{"compound": "spinel ZnGa2O4", "space_group": "Fd-3m, #227", "method": "DFT-PBEsol", "average volume per atom [Å3/atom]": 10.4}
{"compound": "BeCdNI", "space_group": "P3m1, #156", "system": "pressurized to 5 GPa", "method": "MACE-MPA-0 (machine-learned potential)", "average volume per atom [Å3/atom]": 19.5}
{"compound": "rutile NbO2", "space_group": "P4_2/mnm, #136", "method": "DFT-PBEsol", "average volume per atom [Å3/atom]": 11.6, "measured": "NbO2 (I41/a): volume = 11.68 Å³/atom (diffraction)"}
{"compound": "wurtzite CdTe", "system": "+1.6% (0001) biaxial strain", "method": "WC", "average volume per atom [Å3/atom]": 35.1, "measured": "unstrained CdTe (F-43m): volume = 34.01 Å³/atom (diffraction)"}
{"compound": "Cu2InGaO4", "space_group": "P-3m1", "system": "+1.5% uniaxial strain along [0001]", "method": "MACE-MPA-0+D3(BJ) (machine-learned potential)", "average volume per atom [Å3/atom]": 12.7}
{"compound": "Mg5ZnS6", "space_group": "Cmmm", "method": "MACE-MPA-0 (machine-learned potential)", "average volume per atom [Å3/atom]": 17.6}
{"compound": "CsRbSr2Cl6", "space_group": "Amm2", "system": "-1% biaxial strain in the (001) plane", "method": "PET-OMAD-S+D3(BJ) (machine-learned potential)", "average volume per atom [Å3/atom]": 30.4}
{"compound": "Ti3SiSe8", "space_group": "C2/m, #12", "system": "-1.6% (100) biaxial strain", "method": "GFN1-xTB (tight binding)", "average volume per atom [Å3/atom]": 18.6}
{"compound": "alpha-quartz SiO2", "space_group": "P3_221, #154", "method": "PET-MAD-S 1.6 (machine-learned potential)", "average volume per atom [Å3/atom]": 12.7, "measured": "volume = 13.03 Å³/atom (diffraction)"}
{"compound": "Li2GeTeO6", "space_group": "R3", "system": "+1% biaxial strain in the (0001) plane", "method": "PET-OMat-S (machine-learned potential)", "average volume per atom [Å3/atom]": 9.9}
{"compound": "ordered InP0.375As0.625", "space_group": "Pm, #6", "system": "Pm chemical order, 54% hetero-pairs", "method": "DFT-PBEsol", "average volume per atom [Å3/atom]": 27.0}
{"compound": "beta-Ga2O3", "space_group": "C2/m, #12", "method": "PET-OMat-S+D3(BJ) (machine-learned potential)", "average volume per atom [Å3/atom]": 10.8, "measured": "volume = 10.44 Å³/atom (273 K, diffraction)"}
{"compound": "ZnSnO2", "space_group": "Imma", "method": "PBE+D3(BJ)", "average volume per atom [Å3/atom]": 16.8}
{"compound": "C11b WSi2", "system": "+2.4% uniaxial strain parallel to [110]", "method": "DFT-PBEsol", "average volume per atom [Å3/atom]": 13.6, "measured": "unstrained WSi2 (I4/mmm): volume = 13.48 Å³/atom (diffraction)"}
{"compound": "Zr2CN", "space_group": "P4/mmm, #123", "system": "-1.5% uniaxial strain parallel to [001]", "method": "MACE-MPA-0 (machine-learned potential)", "average volume per atom [Å3/atom]": 12.5}
{"compound": "Pb4C3Ge", "space_group": "Amm2, #38", "system": "-2% (010) biaxial strain", "method": "BLYP", "average volume per atom [Å3/atom]": 24.1}
{"compound": "D023 ZrAl3", "space_group": "I4/mmm, #139", "system": "-2% (001) biaxial strain", "method": "DFT-PBEsol", "average volume per atom [Å3/atom]": 16.5, "measured": "unstrained ZrAl3 (I4/mmm): volume = 17.26 Å³/atom (diffraction)"}
{"compound": "ordered WS0.75Se1.25", "space_group": "P3m1, #156", "system": "-1% (0001) biaxial strain", "method": "GFN1-xTB (tight binding)", "average volume per atom [Å3/atom]": 17.7}
{"compound": "TaMoN2", "space_group": "P3m1", "method": "optB88-vdW", "average volume per atom [Å3/atom]": 12.7}
{"compound": "BaPbNb2O6", "space_group": "P4mm, #99", "system": "-1% (001) biaxial strain", "method": "DFT-PBEsol", "average volume per atom [Å3/atom]": 13.2}
{"compound": "Ga3AlN4", "space_group": "Pm", "system": "-1.5% biaxial strain in the (001) plane", "method": "PET-OMAD-S (machine-learned potential)", "average volume per atom [Å3/atom]": 10.9}
{"compound": "GeSe", "space_group": "Ibam, #72", "method": "vdW-DF-cx", "average volume per atom [Å3/atom]": 24.4, "measured": "GeSe (Pnma): volume = 22.57 Å³/atom (diffraction)"}
{"compound": "BaSrTiSnO6", "space_group": "F-43m, #216", "method": "MACE-MPA-0 (machine-learned potential)", "average volume per atom [Å3/atom]": 13.4}
{"compound": "LaAuGa3", "space_group": "I-4m2", "method": "PET-MAD-S 1.6 (machine-learned potential)", "average volume per atom [Å3/atom]": 20.2}